BaCaTi2O6 (#123), +1.8% [110]/[001] shear strain by r²SCAN+D3(BJ)-ATM (remark: doubtful) -> hole effective mass (harmonic mean over directions) 1.208 m_e
IrCu3Al8 (#21), +3% biaxial strain in (001), no Poisson relaxation by PBE -> electronic DOS in a window of about ±0.4 eV centered on the Fermi energy 0.418 states/eV per atom, mean in-plane stress (negative in compression) 6.520 GPa
BaSrHfTiO6 (#129), ε_biax = -2.25% in the (001) plane by PBE -> volume 13.2 Å³/atom
NiPt (#166) by LDA -> magnetic moment 0.45 μB per atom [lab value: Ni0.5Pt0.5 (alloy, Fm-3m): saturation moment per atom 0.22 μB (average moment per atom)]
TiO2 (anatase) by GFN1-xTB (tight binding) -> relative total energy (C2/m phase taken as zero) 76.28 meV per atom
SrPbHf2S6 (#38) by PBEsol -> electron effective mass m* 0.40 m_e
FePd3Cu3Al (#115), ε_biax = +2.4% in the (001) plane by PBEsol -> magnetic moment 0.46 μB per atom
InAl3O6 (#8), ε_biax = +0.5% in the (001) plane by PBE+D3(BJ) -> electron effective mass m* 0.34 m_e
NiSi3P4 (I-42m), at 4 GPa by PBE -> cell parameter a 5.144 angstrom, lattice parameter c 10.32 angstrom, crystallographic density Dx 3.247 g/cm³, average nearest-neighbor distance ⟨dNN⟩ 2.188 angstrom, shortest Ni–neighbor distance in the first coordination shell 2.145 angstrom, distance from nickel to the furthest atom in its first coordination sphere 2.145 angstrom [lab value: NiSi3P4 (tetragonal famatinite type, I-42m) at ambient pressure: a = 5.155, c = 10.345 Å (300 K, powder XRD)]
Y3NiAlS7 (#173) by PET-OMat-S (machine-learned potential) (remark: not the ground state) -> volume 20.4 Å³/atom
Hf3Ru2CoAs3 (#38), ε_biax = +0.75% in the (001) plane by PBE -> distance from ruthenium to the furthest atom in its first coordination sphere 3.054 angstrom, relative change in the (001) interplanar spacing -0.668 %
Li2SnF6 (#162) by GW (G₀W₀@PBE) -> computed band gap Eg 9.18 eV
Li5Cl4Br (#71), at 7.5 GPa by PBE0@PBE -> computed band gap Eg 7.99 eV
W3Mo5 (P2/m) by EAM (force field) -> bulk modulus B0 300 GPa
B2 AlRu by PBEsol -> electronic DOS in a window of about ±0.2 eV centered on the Fermi energy 0.785 states/eV per atom, ⟨vF⟩ 5.629 10⁵ m/s
normal spinel Mg2SnO4 (#227) by AM05 -> relative total energy (Imma phase taken as zero) 32.10 meV per atom